DFT results

Sc4Ir7Si6 in Im-3m, compare: elements / PBE / PBE-optimized volume: 15.40 Å³/atom / PBE formation energy: -1.047 eV atom⁻¹
Cs1 Cu1 La2 Se6 in C2/c, #15, compare: mixture / PBE / PBE-optimized volume: 30.76 Å³/atom / PBE formation energy: -1.307 eV atom⁻¹
Li3BN2 in P21/c, compare: elements / PBE / PBE-optimized volume: 9.47 Å³/atom / PBE formation energy: -0.837 eV atom⁻¹; vs observed: Li3BN2 (P42/mnm): volume = 9.45 Å³/atom (diffraction), formation enthalpy = -534.5 kJ/mol (high-temperature oxide melt drop solution calorimetry)
La(OH)₃·5H₂O in Cm, #8, compare: mixture / PBE / PBE-optimized volume: 9.92 Å³/atom / PBE formation energy: -1.312 eV atom⁻¹
Zn(OH)F in P3m1, compare: structure / PBE / PBE-optimized volume: 10.43 Å³/atom / PBE formation energy: -1.596 eV atom⁻¹; vs observed: Zn(OH)F (Pnma): volume = 9.38 Å³/atom (diffraction)
hexagonal tantalum diboride, compare: mixture / PBE / PBE-optimized volume: 9.22 Å³/atom / PBE formation energy: -0.653 eV atom⁻¹; vs observed: volume = 8.81 Å³/atom (diffraction), formation enthalpy = -209.3 kJ/mol (hexagonal)
Yb3Ga4Al5 in P4/mmm, compare: mixture / PBE / PBE-optimized volume: 18.90 Å³/atom / PBE formation energy: -0.379 eV atom⁻¹
Cu2 Ge1 Se4 Sr1 in Ama2, #40, compare: mixture / PBE / PBE-optimized volume: 24.54 Å³/atom / PBE formation energy: -0.696 eV atom⁻¹
MAX-phase Ti₂GaC, compare: mixture / PBE / PBE-optimized volume: 13.80 Å³/atom / PBE formation energy: -0.772 eV atom⁻¹
ordered Cs₀.₂Rb₀.₈F in C2/m, #12, compare: mixture / PBE / PBE-optimized volume: 27.13 Å³/atom / PBE formation energy: -2.611 eV atom⁻¹
yttrium(III) telluride in R3̄m, #166, compare: structure / PBE / PBE-optimized volume: 36.85 Å³/atom / PBE formation energy: -1.385 eV atom⁻¹
TlPb2CmTe4 in I4/mmm, compare: mixture / PBE / PBE-optimized volume: 35.44 Å³/atom / PBE formation energy: -0.654 eV atom⁻¹ / highest PBE-calculated magnetic moment on any atom: 6.73 μB
Ca1 Cs2 F5 Rb1 in Pmm2, #25, compare: mixture / PBE / PBE-optimized volume: 23.36 Å³/atom / PBE formation energy: -3.082 eV atom⁻¹
GdPtSn in F-43m, compare: structure / PBE / PBE-optimized volume: 25.12 Å³/atom / PBE formation energy: -0.985 eV atom⁻¹ / highest PBE-calculated magnetic moment on any atom: 7.03 μB
ScF3 in Pm-3m, compare: structure / PBE / PBE-optimized volume: 16.77 Å³/atom / PBE formation energy: -3.966 eV atom⁻¹; vs observed: volume = 16.15 Å³/atom (300 K, diffraction), formation enthalpy = -389.4 kcal/mol, or -4.222 eV/atom (298 K)
O4 Th1 Zr1 in C2/c, #15, compare: mixture / PBE / PBE-optimized volume: 13.82 Å³/atom / PBE formation energy: -3.611 eV atom⁻¹
B6 Ta2 Zr1 in P6₃/mmc, #194, compare: mixture / PBE / PBE-optimized volume: 9.52 Å³/atom / PBE formation energy: -0.785 eV atom⁻¹
lithium calcium borate in P6₃/m, #176, compare: elements / PBE / PBE-optimized volume: 11.69 Å³/atom / PBE formation energy: -2.644 eV atom⁻¹; vs observed: LiCaBO3 (Pbca): volume = 10.30 Å³/atom (diffraction)
Os2 Re1 Ta2 Zr1 in P4/mmm, #123, compare: mixture / PBE / PBE-optimized volume: 16.73 Å³/atom / PBE formation energy: -0.402 eV atom⁻¹
Hf7 N4 O8 in P1, #1, compare: mixture / PBE / PBE-optimized volume: 12.18 Å³/atom / PBE formation energy: -2.744 eV atom⁻¹
C1 N2 Ta2 in P3̄m1, #164, compare: mixture / PBE / PBE-optimized volume: 14.43 Å³/atom / PBE formation energy: -0.614 eV atom⁻¹
K1 Ni2 S3 in R3̄m, #166, compare: mixture / PBE / PBE-optimized volume: 20.99 Å³/atom / PBE formation energy: -0.624 eV atom⁻¹